Simulation summary

Task: estimate the BLYP result for indium(III) phosphide (InP).
Answer: enthalpy of formation -0.29 eV per atom
In experiments on InP (F-43m), the formation enthalpy is -88.7 kJ/mol (298 K).

Q: What does PBE+D3 give for W2BiSmO9 (space group Pnma, No. 62)?
A: The mean atomic volume is 14.3 Å³/atom.
Measurements on it find a volume of 14.09 Å³/atom (293 K, diffraction).

Task: estimate the HSE06 result for Ba3Sr2Ti5O15 (space group C2/m).
Answer: enthalpy of formation -3.24 eV per atom

Q: What does r2SCAN+D3 give for lanthanum tritelluride (LaTe3) (space group Cmcm, No. 63)?
A: The unit-cell edge length a is 4.426 Å, the b is 26.620 Å and the c-axis lattice parameter is 4.380 Å.
As measured, LaTe3 (Cmcm) has a = 4.404, c = 4.421 Å (single crystal, synchrotron X-ray diffraction, on the paper's own axes).

Task: estimate the optB86b-vdW result for Rh3Nb (space group Pm-3m, No. 221).
Answer: bulk modulus B0 269 GPa

Q: What does optB86b-vdW give for V2CAs (space group P6_3/mmc, No. 194)?
A: The unit-cell edge length a is 3.095 Å and the c-axis lattice parameter is 11.322 Å.
Experiment gives it a = 3.111, c = 11.39 Å (293 K, powder XRD).

Task: estimate the BEEF-vdW result for LaB6 (space group Pm-3m).
Answer: bulk modulus B0 173 GPa
When LaB6 (Pm-3m) is measured, the bulk modulus is 164 GPa (CaB6 type).

Q: What does vdW-DF2 give for rubidium tetrachlorocuprate (Rb2CuCl4) (space group Cmce, No. 64)?
A: The enthalpy of formation is -1.64 eV per atom.

Q: What does BLYP give for α-bismuth(III) telluride (remark: it relaxed far from the starting structure)?
A: The unit-cell edge length a is 4.562 Å and the c-axis lattice parameter is 49.289 Å.
In experiments on it, a = 4.387, c = 30.498 Å (rhombohedral tetradymite, hexagonal setting, powder X-ray diffraction).

Q: What does LAK give for Mn5Si3O12 (space group Ia-3d)?
A: The mean atomic volume is 10.5 Å³/atom.
In the lab, it shows a volume of 10.40 Å³/atom (diffraction).

Task: estimate the OFR2 result for AgAlTe2 (space group I-42d).
Answer: unit-cell edge length a 6.307 Å and c-axis lattice parameter 12.038 Å
Experimentally, it has a = 6.309, c = 11.85 Å (chalcopyrite, 298 K).

Q: What does rVV10 give for In2Ba2Se5 (space group Pbca, No. 61)?
A: The mean atomic volume is 31.9 Å³/atom.
Experimentally, it has a volume of 30.57 Å³/atom (diffraction).

Q: What does rev-vdW-DF2 give for tungsten tetrachloride (WCl4) (space group C2/m, No. 12)?
A: The mean atomic volume is 23.1 Å³/atom.

Q: What does r2SCAN+D3 give for wulfenite (lead(II) molybdate) (space group I4_1/a, No. 88) (remark: D3 may have made this false; of the electrons alone, at long wavelengths)?
A: The refraction index is 2.23 and the birefringence Δn is 0.0925.
Experimentally, PbMoO4 (I41/a) has a refractive index of 2.38 (at 633 nm, higher of two principal indices) and a size of the birefringence of 0.122 (wulfenite, at 589 nm).

Q: What does PBE0 give for C14 Laves phase Fe2Nb (space group P6_3/mmc, No. 194)?
A: The enthalpy of formation is 0.02 eV per atom.
In experiments on Fe2Nb (P63/mmc), the formation enthalpy is -61.4 kJ/mol (C14).

Task: estimate the GLLB-SC result for 1T-platinum(IV) sulfide (r2SCAN+rVV10 optimized structure).
Answer: calculated bandgap 0.90 eV
In the lab, it shows a band gap of 0.95 eV (layer-type structure).

Task: estimate the optB86b-vdW result for MnP-type iridium monosilicide.
Answer: magnetic moment per atom 0.00 μ_B/atom

Task: estimate the vdW-DF3-opt2 result for AuCu3-type In3Tm.
Answer: mean atomic volume 23.9 Å³/atom
As measured, it has a volume of 22.10 Å³/atom (diffraction).

Task: estimate the r2SCAN result for zinc-blende cuprous chloride.
Answer: ion-clamped dielectric constant 4.50
When it is measured, the electronic permittivity is 3.61 (sphalerite).

Task: estimate the PBEsol result for YBCO (Ba2YCu3O7).
Answer: unit-cell edge length a 3.786 Å, b 3.859 Å and c-axis lattice parameter 11.500 Å
In experiments on it, a = 3.816, b = 3.882, c = 11.655 Å (diffraction, on the paper's own axes).

Task: estimate the revPBE+D3 result for antifluorite potassium sulphide.
Answer: mean atomic volume 33.2 Å³/atom
Experimentally, K2S (Fm-3m) has a volume of 33.65 Å³/atom (diffraction).

Q: What does HSEsol give for pyrite-type zinc disulfide?
A: The enthalpy of formation is -0.54 eV per atom.

Task: estimate the SCAN result for CsScSe2O6 (space group Pnma, No. 62).
Answer: unit-cell edge length a 17.518 Å, b 5.627 Å and c-axis lattice parameter 6.992 Å
When it is measured, a = 17.48, b = 5.604, c = 6.992 Å (298 K, diffraction, on the paper's own axes).

Q: What does PBE give for hexagonal rhenium diboride?
A: The longitudinal sound velocity is 7.49 km/s, the speed of sound (shear) is 4.67 km/s and the Debye temperature is 727 K.
In the lab, ReB2 (P63/mmc) shows a Debye temperature of 738 K (polycrystal, 300 K, from elastic constants, resonant ultrasound spectroscopy).